r2SCAN meta-GGA gives ZnWO4 [P21/c] a mean atomic volume of 11.1 Å³ per atom. As measured, ZnWO4 (P2/c) has a volume of 11.07 Å³/atom (293 K, diffraction).

GGA-PBEsol gives BeCdO2 [I-42d] a mean atomic volume of 10.3 Å³ per atom.

r²SCAN+D3(BJ) gives GaSi₂P [I4̄2d] a mean atomic volume of 20.0 Å³ per atom.

DFT-LDA predicts that BiIrSc [F4̄3m] has a mean atomic volume of 21.5 Å³ per atom.